Calculated properties

HSE06 predicts that GeSi9 in I-4 has a V/N of 20 Å^3/atom.

r²SCAN gives tetragonal GaW17P2 in P4/mmm a V/N of 16 Å^3/atom.

r²SCAN predicts that tetragonal CoCaSi in P4/nmm has a V/N of 19 Å^3/atom.

r²SCAN predicts that monoclinic Al2CuLiS4 in Pc has a V/N of 19 Å^3/atom.

r²SCAN predicts that monoclinic Sn2Ta9C6 in Cm (without spin polarization) has a V/N of 14 Å^3/atom.

HSE06 predicts that Ga2SiSe in Pna21 has a V/N of 23 Å^3/atom.

r2SCAN+rVV10 gives orthorhombic Y2BaTe4 in Pnma a V/N of 35 Å^3/atom. In experiments on it, the volume is 34.95 Å³/atom (diffraction).

HSE06 gives BiMg8RhSn14O40 in Pm a V/N of 13 Å^3/atom.